Calculated properties

compound; space group; system; theory; remark; result; experiment
Cu2CdSnO4; P312; -; MACE-MPA-0 (machine-learned potential); -; volume 14.6 Å³ per atom; -
ordered Mg0.6Zn0.4O; R-3m; -1.5% biaxial strain in the (0001) plane; r2SCAN meta-GGA; -; calculated smallest direct gap 2.967 eV; -
SrBi2O4; -; freestanding sheet, +0.75% biaxial strain in its plane; DFT (PBE); -; "mean distance to the nearest neighbour 2.148 Å; height between the outermost atoms 6.433 Å; shortest distance from Bi to its first shell of neighbours 2.042 Å; longest distance from Bi to its first shell of neighbours 2.307 Å"; -
PbSrSn2O6; P-6m2; at 6 GPa; DFT (PBEsol); -; volume 14.1 Å³ per atom; -
Ca2BiTaO6; I4/m; -; HSE06@PBE; -; calculated band gap 3.57 eV; -
Cd2InAl3O8; Cm; -; SCAN; -; calculated smallest direct gap 1.687 eV; -
PdSiC; F-43m; -; PET-OMat-S (machine-learned potential); -; "elastic constant C11 59.54 GPa; elastic constant C12 177.2 GPa; elastic constant C44 -781.0 GPa"; -
Si6C5Ge; P31m; -; MACE-MPA-0 (machine-learned potential); -; volume 12.2 Å³ per atom; -
In4GaNSb4; Cm; -; DFT (PBEsol); -; density of states within about 0.2 eV of the Fermi level 0.111 states/eV per atom; -
Zn4P3; R-3m; -; rev-vdW-DF2; -; volume 16.7 Å³ per atom; -
TaV2CN2; P3m1; -; MACE-MPA-0 (machine-learned potential); -; lowest optical phonon at the zone centre (negative if imaginary) 105.3 cm⁻¹; -
CdSnMgO3; P4mm; at 6 GPa; r2SCAN meta-GGA; -; hole mass (harmonic mean over directions) 0.620 m_e; -
TaS2; -; sheet; HSE06 hybrid DFT; doubtful: this k-mesh is coarse for a metal; work function 5.01 eV; -
TiV2; Fd-3m; -0.75% uniaxial strain along [111]; r2SCAN meta-GGA; -; "lattice constant a 7.096 Å; density 5.567 g/cm³; mean distance to the nearest neighbour 2.643 Å; shortest distance from Ti to its first shell of neighbours 2.930 Å; longest distance from Ti to its first shell of neighbours 3.083 Å; mean transverse strain 0.441 %"; -
cubic ScPb2TaO6; Fm-3m; -; DFT (PBE); -; volume 13.8 Å³ per atom; -
TiWSi4; Amm2; -; DFT (PBEsol); -; volume 13.8 Å³ per atom; -
MnFeNi2; I-4m2; -; DFT (PBEsol); -; volume 11.2 Å³ per atom; -
CdZnSSe; P3m1; -; DFT (PBEsol); -; calculated smallest direct gap 0.699 eV; Cd0.5Zn0.5S0.5Se0.5 (wurtzite, P63mc): band gap 2.45 eV (film, 300 K, optical transmission)
Cu3Sn; Pmmn; -; DFT (PBE); -; "lattice constant a 4.335 Å; lattice constant b 5.496 Å; lattice constant c 4.914 Å; density 8.775 g/cm³; mean distance to the nearest neighbour 2.642 Å; shortest distance from Sn to its first shell of neighbours 2.744 Å"; a = 4.32, b = 5.49, c = 4.74 Å (diffraction, on the paper's own axes), density 8.9 g/cm³ (orthorhombic Cu3Ti type)
WTe2; Pa-3; -; rVV10; -; volume 25.9 Å³ per atom; -
Li2NiFeF7; Imma; -; r2SCAN meta-GGA; -; largest spin moment on one atom 4.270 μB; -
RhCo2; P-3m1; -; r2SCAN meta-GGA; -; calculated band gap 0.00 eV; -
Nowotny–Juza LiZnN; -; -; DFT (PBE); -; bulk modulus 114 GPa; -
TiSn3S8; Pm; +0.8% biaxial strain in the (001) plane; vdW-DF-cx; -; calculated band gap 0.00 eV; -